First-principles data

MgSc<sub>2</sub>Zr<sub>2</sub>N<sub>5</sub> in Immm, #71 was studied in r²SCAN, where its calculated bandgap equals 0.00 eV.
Within r²SCAN, Ti<sub>2</sub>Zn<sub>3</sub>Al<sub>3</sub> in Pmmm, #47 (spin-orbit: if heavy) is found to have a r2SCAN electron-phonon resistivity at room temperature in the lowest-resistivity direction, including any SOC correction of 8.63 micro-ohm cm, a maximum-to-minimum directional resistivity ratio from r2SCAN with any spin-orbit coupling correction of 1.20, a ρ<sub>ph</sub>(77 K) from Ziman's formula (r2SCAN, with any SOC correction) of 0.87 micro-ohm cm, a (1/ρ)(dρ/dT) of the phonon-limited resistivity at room temperature in r2SCAN with any SOC correction of 0.400 % per K, a Drude relaxation time at room temperature (r2SCAN, with any spin-orbit correction) of 22.8 fs and a r2SCAN plasma energy including any spin-orbit correction of 4.77 eV.
FeAlV<sub>2</sub>O<sub>8</sub> in P-1, #2 was studied in r2SCAN+U, where its frequency of the lowest Γ-point optical mode equals 89 cm⁻¹.
MnPdPt<sub>2</sub>O<sub>6</sub> in R3, #146 was studied in r2SCAN+U, where its total magnetic moment per atom equals 0.00 μB/atom.
PtSe<sub>4</sub> in P2<sub>1</sub>/c, #14 was studied in r2SCAN+rVV10, where its total magnetic moment per atom equals 0.00 μB/atom.
Be<sub>2</sub>SiO<sub>4</sub> in I-42d, #122 was studied in r²SCAN, where its atomic volume equals 8.1 A^3/atom. In experiments on Be2SiO4 (R-3), the volume is 8.75 Å³/atom (298 K, diffraction).
Hf<sub>3</sub>Be<sub>2</sub>C<sub>4</sub> in R-3m, #166 was studied in r²SCAN, where its r2SCAN electron-phonon resistivity at room temperature in the lowest-resistivity direction equals 13.11 micro-ohm cm, its ρ<sub>max</sub>/ρ<sub>min</sub> over crystal directions in r2SCAN equals 1.60, its phonon-limited resistivity at 77 K from the Ziman formula (r2SCAN) equals 0.99 micro-ohm cm, its phonon-limited TCR at room temperature equals 0.528 % per K, its r2SCAN Drude scattering time τ at room temperature equals 24.8 fs and its ħω_p (r²SCAN) equals 3.63 eV.
Within r2SCAN+rVV10, K<sub>2</sub>Mg<sub>3</sub>Te<sub>4</sub> in Cm, #8 is found to have a modulus of rigidity (G) of 9.8 GPa and a modulus of elasticity of 24.9 GPa.
Co4N in Pm-3m was studied in r²SCAN, where its total magnetic moment per atom equals 1.37 μB/atom.
Ta<sub>4</sub>N<sub>5</sub> in I4/m, #87 was studied in PBEsol with the coupling to phonons, where its γ equals 5.91 mJ/(mol K²).
Pt<sub>2</sub>PI in P-4m2, #115 was studied in r²SCAN, where its formation energy per atom equals -0.21 eV atom⁻¹.
Mn6Co5Ge in Cmmm was studied in r²SCAN, where its atomic volume equals 12.1 A^3/atom.
Mg4Te3I2 in I-4m2 was studied in r2SCAN+rVV10, where its atomic volume equals 35.8 A^3/atom.
Within r²SCAN, Cu2Mn3S4 in Cc (temperature: 300) is found to have a fractional four-phonon contribution to the inverse lifetime of heat-carrying phonons at room temperature from Boltzmann transport theory at the r2SCAN level of 17.9 % and a κ-weighted median phonon MFP (r2SCAN, BTE, 300 K) of 33.1 nm.
chalcopyrite ZnGeN<sub>2</sub> (temperature: 300) was studied in HSE06, where its lattice contribution to the thermal conductivity at room temperature, maximum over all directions (Boltzmann transport, HSE06) equals 70.64 W/(m·K), its average lattice thermal conductivity without isotope scattering at room temperature from the Boltzmann transport equation using HSE06 equals 71.81 W/(m·K), its relative contribution of four-phonon processes to the scattering of heat-carrying modes at room temperature, from the Boltzmann transport equation with HSE06 equals 3.1 %, its Λ at κ<sub>cum</sub>/κ<sub>L</sub> = 0.5 (HSE06 phonon BTE, 300 K) equals 312.2 nm, its lattice thermal conductivity along the a axis at room temperature from the Boltzmann transport equation with HSE06 equals 62.99 W/(m·K) and its HSE06 phonon thermal conductivity in the b direction at room temperature from Boltzmann transport theory equals 62.99 W/(m·K).
Within r2SCAN+rVV10, CuSn2S4 in Fd-3m is found to have a B<sub>0</sub> of 78 GPa.